Al1 Ga3 N4 (space group P-43m, #215), biaxial ε∥ = +2%, (001) plane
functional: GFN1-xTB (tight binding)
volume per atom: 13.0 Å3/atom

PbS (space group P63/mmc)
functional: DFT (PBE)
Debye temperature from elastic wave velocities: 209.1 K
measured: PbS (Fm-3m): Debye temperature = 227 K (200 K, calorimetric)

monoclinic LiYO2, biaxial ε∥ = +2.4%, (001) plane
functional: DFT (PBE)
cell parameter a: 6.398 Å
unit-cell edge length b: 6.278 Å
c: 6.305 Å
volumetric mass density: 3.922 g/cc
average nearest-neighbour interatomic distance: 2.018 Å
shortest bond length from Li to its first coordination sphere: 1.920 Å
measured: LiYO2 (P21/c): a = 6.116, b = 6.189, c = 6.197 Å (structure determination, on the paper's own axes); unstrained LiYO2 (phase not stated): density = 4.12 g/cm³

Ge1 O6 Sn1 Zn2 (space group R3, #146)
functional: PET-OMAD-S (machine-learned potential)
Hill shear modulus: 85.62 GPa
modulus of elasticity (Hill average): 224.2 GPa
C11: 346.5 GPa
C12: 156.8 GPa
C13: 125.8 GPa
C33: 271.6 GPa

Cu4Al3 (space group C2/m), -1% biaxial strain in the (001) plane
functional: DFT (r2SCAN)
volume per atom: 12.7 Å3/atom

BaLiAgGeSe4 (space group I-4), +2% uniaxial strain along [001]
functional: DFT (r2SCAN)
E_strained − E_unstrained: 0.949 meV per atom
uniaxial stress (tension positive): 0.557 GPa

O4 Si1 Ti1 (space group Cmmm, #65)
functional: rigid-ion Morse (force field)
volume per atom: 9.4 Å3/atom

Al3 In1 O6 (space group Cm, #8), biaxial ε∥ = +1%, (001) plane
functional: SevenNet-0 (machine-learned potential)
E_strained − E_unstrained: 2.010 meV per atom
half-trace of the in-plane stress tensor (compression negative): 2.943 GPa